{"formula": "V₂ScYO₈", "sg": "I4̄, no. 82", "xc": "GGA-PBEsol", "V/N [Å³ per atom]": 11.0}
{"formula": "SnNi₃N", "sg": "Pm3̄m, no. 221", "case": "-1.5% isotropic strain within the (111) plane", "xc": "MACE-MPA-0 (machine-learned potential)", "V/N [Å³ per atom]": 11.8}
{"formula": "SnMgTe", "sg": "F4̄3m, no. 216", "xc": "r²SCAN", "V/N [Å³ per atom]": 32.3}
{"formula": "BaHfN2", "sg": "P4/nmm", "xc": "mBEEF", "V/N [Å³ per atom]": 17.7}
{"formula": "Pb₂MgS₃", "sg": "Immm, no. 71", "xc": "r²SCAN", "V/N [Å³ per atom]": 23.8}
{"formula": "Cu₃HgPd₂", "sg": "P4/mmm, no. 123", "xc": "optB86b-vdW", "V/N [Å³ per atom]": 14.3}
{"formula": "Ga3Al2N3Sb2", "sg": "R3m", "xc": "r²SCAN", "V/N [Å³ per atom]": 17.3}
{"formula": "B₃As₂Sb", "sg": "I4̄m2, no. 119", "case": "+1% isotropic strain within the (001) plane", "xc": "GGA-PBEsol", "V/N [Å³ per atom]": 15.1}
{"formula": "Ba2GaTaO6", "sg": "P4/mmm", "xc": "GGA-PBEsol", "V/N [Å³ per atom]": 13.1}
{"formula": "ScPS₂Se₂", "sg": "C2, no. 5", "xc": "GGA-PBEsol", "V/N [Å³ per atom]": 23.9}
{"formula": "ordered CdGe₀.₅Si₀.₅AsP", "sg": "C2, no. 5", "xc": "GGA-PBEsol", "V/N [Å³ per atom]": 22.8}
{"formula": "AlCuCoNb", "sg": "F4̄3m, no. 216", "xc": "r2SCAN-L", "V/N [Å³ per atom]": 13.4}
{"formula": "InP", "sg": "P6̄m2, no. 187", "xc": "LDA", "V/N [Å³ per atom]": 20.5, "observed": "InP (F-43m): volume 25.27 Å³/atom (diffraction)"}
{"formula": "GaCu₃Ti₂", "sg": "P4/mmm, no. 123", "xc": "GGA-PBEsol", "V/N [Å³ per atom]": 13.7}
{"formula": "ordered CdS₀.₂Se₀.₈", "sg": "R3m, no. 160", "xc": "HISS", "V/N [Å³ per atom]": 27.8}
{"formula": "W₂SeO₅", "sg": "I4/mmm, no. 139", "xc": "r²SCAN", "V/N [Å³ per atom]": 15.6}
{"formula": "ordered YInSe₀.₅S₂.₅", "sg": "P1, no. 1", "xc": "SevenNet-0 (machine-learned potential)", "V/N [Å³ per atom]": 25.0}
{"formula": "Cd₃Pd₂", "sg": "P3̄m1, no. 164", "xc": "GGA-PBEsol", "V/N [Å³ per atom]": 19.1}
{"formula": "AlSb", "sg": "F4̄3m, no. 216", "case": "+0.8% isotropic strain within the (110) plane", "xc": "PET-OMat-S (machine-learned potential)", "V/N [Å³ per atom]": 30.6, "observed": "unstrained AlSb (F-43m): volume 28.86 Å³/atom (diffraction)"}
{"formula": "ordered In₀.₂Ga₀.₆Al₀.₂As", "sg": "R3m, no. 160", "xc": "GFN1-xTB (tight binding)", "V/N [Å³ per atom]": 23.8}
{"formula": "InFe₂Re", "sg": "Fm3̄m, no. 225", "xc": "LDA", "V/N [Å³ per atom]": 13.0}
{"formula": "Pb₃Nb₂TiMg₆", "sg": "C2/m, no. 12", "xc": "OFR2", "V/N [Å³ per atom]": 20.0}
{"formula": "ordered W₀.₇₅Mo₀.₂₅", "sg": "Pm3̄n, no. 223", "xc": "LDA", "V/N [Å³ per atom]": 15.5}
{"formula": "ZnAuPdSc", "sg": "F4̄3m, no. 216", "xc": "MACE-MPA-0 (machine-learned potential)", "V/N [Å³ per atom]": 17.1}
{"formula": "Ga₂NP", "sg": "P4̄m2, no. 115", "xc": "LDA", "V/N [Å³ per atom]": 14.9}
{"formula": "CaLaPd2As2", "sg": "P-3m1", "xc": "PET-OMat-S (machine-learned potential)", "V/N [Å³ per atom]": 22.3}
{"formula": "PdCuZn2", "sg": "P4/mmm", "xc": "GGA-PBEsol", "V/N [Å³ per atom]": 13.0}
{"formula": "AlFe₂B₂ MAB phase", "xc": "GGA-PBEsol", "remark": "doubtful: it relaxed to a cell whose proportions differ from the given one's by over 8%", "V/N [Å³ per atom]": 8.9, "observed": "volume 9.28 Å³/atom (diffraction)"}
{"formula": "IrNaTe₂", "sg": "P3̄m1, no. 164", "xc": "MS2", "V/N [Å³ per atom]": 24.7}
{"formula": "PbSi5", "sg": "C2/m", "case": "+1.2% biaxial strain in the (001) plane", "xc": "PET-OMAD-S (machine-learned potential)", "V/N [Å³ per atom]": 23.1}
{"formula": "SnPbSSe", "sg": "Cm, no. 8", "xc": "MACE-MPA-0 (machine-learned potential)", "V/N [Å³ per atom]": 28.5}
{"formula": "HfBaP₂", "sg": "R3̄m, no. 166", "xc": "r²SCAN", "V/N [Å³ per atom]": 24.6}